compound  symmetry  theory  theoretical bandgap energy [eV]  experiment
Cu2BaO4  C2/m  r2SCAN  1.2  -
Ga3In2Sb3As2  Imm2  G0W0 with spin-orbit coupling  0.3  -
Al2CuCo  P4/mmm  HSE06  0.0  -
Hg7Si12O24  P6/mmm  HSE06  1.6  -
AlGa4N5  I-4m2  HSE06  3.5  Al0.2Ga0.8N (alloy, wurtzite, P63mc): band gap = 3.88 eV (film, 295 K, optical transmission)
Al3Ir4KAs  P4/nmm  r2SCAN+rVV10  0.0  -
La2TiO5  Pnma  r2SCAN  3.8  -
BiKRb2O3  P213  HSE06  4.1  -
PtNi2  C2/c  r2SCAN  0.0  -
PdHg7Ag16Ge8S32  P1  r2SCANh  1.1  -
alpha-lithium gallium oxide  -  an optimally tuned hybrid with spin-orbit coupling  7.0  LiGaO2 (orthorhombic, Pna21): band gap = 5.6 eV
Nb4VS4  I4/m  r2SCAN  0.0  -